Calculated properties

Q: What does HSE give for orthorhombic As3In4N [Amm2, orthorhombic] (under biaxial strain of -0.75% in the (001) plane) (remark: without LO-TO splitting)?
A: The top optical phonon is 448 cm-1.

Task: estimate the HSE result for CuPtSn8 [C222] (remark: without LO-TO splitting).
Answer: top optical phonon 156 cm-1

Q: What does r²SCAN give for tetragonal Ca8GeP2Sn [I4/mmm, tetragonal] (remark: without LO-TO splitting)?
A: The top optical phonon is 224 cm-1.

Task: estimate the PET-OMat-S (machine-learned potential) result for Pt2CuGa2 [P-3m1] (remark: without LO-TO splitting).
Answer: top optical phonon 205 cm-1

Q: What does GGA-PBEsol give for tetragonal Al4BSb5 [I-4, tetragonal] (remark: without LO-TO splitting)?
A: The top optical phonon is 517 cm-1.

Task: estimate the PET-MAD-S 1.6 (machine-learned potential) result for hexagonal Pt2ScZn3 [P6/mmm, hexagonal] (under biaxial strain of +0.5% in the (0001) plane) (remark: without LO-TO splitting).
Answer: top optical phonon 293 cm-1

Q: What does MACE-MPA-0 (machine-learned potential) give for monoclinic Ni2O7PV [Cm, monoclinic] (remark: without LO-TO splitting)?
A: The top optical phonon is 1021 cm-1.

Task: estimate the r²SCAN result for cubic NbW [Fd-3m, cubic] (uniaxially strained by -3% along [001]) (remark: without LO-TO splitting).
Answer: top optical phonon 257 cm-1

Q: What does PBEsol+D3 give for monoclinic NO2 [P2_1/c, monoclinic] (pressurized to 4 GPa) (remark: without LO-TO splitting)?
A: The top optical phonon is 1784 cm-1.
When NO2 (Im-3) at ambient pressure is measured, the highest zone-centre phonon is 1724 cm⁻¹ (Raman).

Task: estimate the r2SCAN+D3(BJ) result for trigonal Hf2S2Se4Ti [P3m1, trigonal] (-4.5% biaxial strain in (0001), no Poisson relaxation) (remark: without LO-TO splitting).
Answer: top optical phonon 354 cm-1

Q: What does SevenNet-0 (machine-learned potential) give for tetragonal Hf2O7Pb3 [I4/mmm, tetragonal] (lattice parameters set to Ba3Hf2O7 values) (remark: without LO-TO splitting)?
A: The top optical phonon is 616 cm-1.

Task: estimate the rVV10 result for trigonal HfPtSSe3 [P3m1, trigonal] (+4.5% biaxial strain in (0001), no Poisson relaxation) (remark: without LO-TO splitting).
Answer: top optical phonon 256 cm-1

Q: What does PET-OMAD-S (machine-learned potential) give for HfTi3CN3 [Pm-3m] (remark: without LO-TO splitting)?
A: The top optical phonon is 613 cm-1.

Task: estimate the DFT-LDA result for zinc-blende OZn (ε = -2.4% along [110], all other strain components zero) (remark: without LO-TO splitting).
Answer: top optical phonon 427 cm-1
When unstrained OZn (P63mc) is measured, the highest zone-centre phonon is 551.7 cm⁻¹ (single crystal, 10 K, inelastic neutron scattering).

Task: estimate the HISS result for Ti2CSi [P63/mmc] (+1.5% biaxial strain in the (0001) plane, other dimensions held) (remark: without LO-TO splitting).
Answer: top optical phonon 644 cm-1

Q: What does GGA-PBEsol give for L12 CrNi3 (uniaxially strained by +2% along [001]) (remark: without LO-TO splitting)?
A: The top optical phonon is 287 cm-1.